Computed values

[PBEsol] TaNi3Cu3Ga intermetallic (No. 47): density of states within about 0.2 eV of the Fermi level = 0.952 states/eV per atom
[r2SCAN] CeRhIn5 intermetallic (No. 123): density of states within about 0.2 eV of the Fermi level = 0.491 states/eV per atom, spin polarisation near the Fermi level = 29.26 %, largest spin moment on one atom = 0.928 μB [experiment: ordered moment = 0.59 μB (tetragonal HoCoGa5-type, single crystal, for Ce, neutron diffraction refinement)]
[PBE] high-temperature hexagonal CsCuCl3 (No. 194), at 2 GPa: density of states within about 0.2 eV of the Fermi level = 0.725 states/eV per atom, spin polarisation near the Fermi level = -94.79 %, largest spin moment on one atom = 0.526 μB [experiment: CsCuCl3 (hexagonal, P6122) at ambient pressure: ordered moment = 0.58 μB (for Cu, 4.2 K)]
[PBE] NaCl-type InTe, at 4.5 GPa: density of states within about 0.2 eV of the Fermi level = 0.444 states/eV per atom
[PBE] titanium platinum cobalt silicide TiPt2CoSi4 (No. 6), uniaxial [010] strain of +1.5%, laterally clamped: density of states within about 0.2 eV of the Fermi level = 0.381 states/eV per atom, energy relative to the unstrained cell = 1.937 meV/atom, uniaxial stress, positive in tension = 3.070 GPa
[PBEsol] NbMoN2 (P-3m1), +1% biaxial strain in the (10-10) plane: density of states within about 0.2 eV of the Fermi level = 0.388 states/eV per atom, mean Fermi velocity = 6.055 10⁵ m/s, energy relative to the unstrained cell = 4.313 meV/atom, mean in-plane stress, positive in tension = 7.256 GPa
[PBEsol] rock-salt TiN (Fm-3m), +1.5% biaxial strain in the (001) plane, other dimensions held: density of states within about 0.2 eV of the Fermi level = 0.423 states/eV per atom, mean Fermi velocity = 7.027 10⁵ m/s, energy relative to the unstrained cell = 9.015 meV/atom, mean in-plane stress, positive in tension = 10.36 GPa
[WC] ordered NbW0.5Mo0.5 (No. 25), at 12 GPa: density of states within about 0.2 eV of the Fermi level = 0.548 states/eV per atom
[PBE] zirconium tin selenide ZrSnSe4 (No. 10), ε_biax = -1.5% in the (100) plane (remark: doubtful: the k-mesh, or the interpolation on it, may be too coarse): density of states within about 0.2 eV of the Fermi level = 0.239 states/eV per atom
[LAK] tantalum vanadium carbide TaVC2 (No. 123), at 5 GPa: density of states within about 0.2 eV of the Fermi level = 0.456 states/eV per atom, mean Fermi velocity = 5.687 10⁵ m/s
[LDA] copper gallium sulfide CuGaS2 (No. 156), ε_biax = -2% in the (10-10) plane (remark: doubtful: the average over energy may be far from the value at the Fermi level itself, and can even change the other way): density of states within about 0.2 eV of the Fermi level = 0.152 states/eV per atom
[PBE] ordered Sb0.5As1.5Ga (No. 44): density of states within about 0.2 eV of the Fermi level = 0.198 states/eV per atom
[r2SCAN] ordered In2S0.5Se0.5Te2 (No. 12): density of states within about 0.2 eV of the Fermi level = 0.247 states/eV per atom
[PBE] nickel silicide NiSi2 (No. 225), biaxially strained by +2% in the (001) plane, cell otherwise fixed: density of states within about 0.2 eV of the Fermi level = 0.304 states/eV per atom, mean Fermi velocity = 6.939 10⁵ m/s
[PBEsol] BaSrNbTiO6 (P4mm), +2.4% biaxial strain in the (001) plane, other dimensions held: density of states within about 0.2 eV of the Fermi level = 0.215 states/eV per atom, energy relative to the unstrained cell = 18.43 meV/atom, mean in-plane stress, positive in tension = 9.389 GPa
[PBEsol] zirconium palladium germanide ZrPdGe2 (No. 26): density of states within about 0.2 eV of the Fermi level = 0.514 states/eV per atom
[PBEsol] Mn6PtAl2 intermetallic (No. 189), at 15 GPa (remark: doubtful): density of states within about 0.2 eV of the Fermi level = 1.102 states/eV per atom
[LAK] Ba2FeNbO6 (P4/mmm), +1.6% biaxial strain in the (110) plane, other dimensions held: density of states within about 0.2 eV of the Fermi level = 0.094 states/eV per atom, spin polarisation near the Fermi level = -39.56 %, largest spin moment on one atom = 4.103 μB
[PBEsol] LaFeO3 (Pm-3m): density of states within about 0.2 eV of the Fermi level = 0.482 states/eV per atom, spin polarisation near the Fermi level = -63.79 %, largest spin moment on one atom = 2.417 μB [experiment: LaFeO3 (Pnma): ordered moment = 4 μB (for Fe, 290 K, neutron powder diffraction)]
[PBEsol] titanium palladium nickel silicide Ti2PdNiSi4 (No. 6), at 1.5 GPa: density of states within about 0.2 eV of the Fermi level = 0.447 states/eV per atom
[PBE] ordered Hf0.25Zr0.75N (No. 65): density of states within about 0.2 eV of the Fermi level = 0.334 states/eV per atom
[PW91] Ag3Cu3Al2 intermetallic (No. 6), same cell size and shape as Ag3Cu3Sn2: density of states within about 0.2 eV of the Fermi level = 0.335 states/eV per atom
[LDA] CsCl-type ScRu: density of states within about 0.2 eV of the Fermi level = 0.897 states/eV per atom, mean Fermi velocity = 5.327 10⁵ m/s
[PBEsol] nickel cobalt silicide NiCoSi4 (No. 123): density of states within about 0.2 eV of the Fermi level = 0.182 states/eV per atom
[r2SCAN+rVV10] ordered Hf0.5Zr0.5SnTe4, two-dimensional structure: density of states within about 0.2 eV of the Fermi level = 0.287 states/eV per atom
[r2SCAN] ordered Ta0.5Nb0.5O2 (No. 65), at 5 GPa: density of states within about 0.2 eV of the Fermi level = 0.447 states/eV per atom
[r2SCAN] PdNiGe2 (Pmn21), +1% uniaxial strain along [100]: density of states within about 0.2 eV of the Fermi level = 0.245 states/eV per atom
[PBEsol] In (P63/mmc) (remark: doubtful): density of states within about 0.2 eV of the Fermi level = 0.448 states/eV per atom, mean Fermi velocity = 12.03 10⁵ m/s
[vdW-DF-cx] titanium gallium oxide TiGa3O6 (No. 146): density of states within about 0.2 eV of the Fermi level = 0.379 states/eV per atom, spin polarisation near the Fermi level = 92.05 %, largest spin moment on one atom = 0.720 μB
[PBEsol] tetragonal CsO2, at 1 GPa: density of states within about 0.2 eV of the Fermi level = 2.036 states/eV per atom, mean Fermi velocity = 1.050 10⁵ m/s
[PBE] L12 Ni3Ga: density of states within about 0.2 eV of the Fermi level = 0.896 states/eV per atom, mean Fermi velocity = 2.415 10⁵ m/s, spin polarisation near the Fermi level = -39.86 %, largest spin moment on one atom = 0.270 μB
[PBE] W5Mo2 intermetallic (No. 139), biaxially strained by +2.4% in the (001) plane, cell otherwise fixed: density of states within about 0.2 eV of the Fermi level = 0.531 states/eV per atom, energy relative to the unstrained cell = 36.65 meV/atom, mean in-plane stress, positive in tension = 14.66 GPa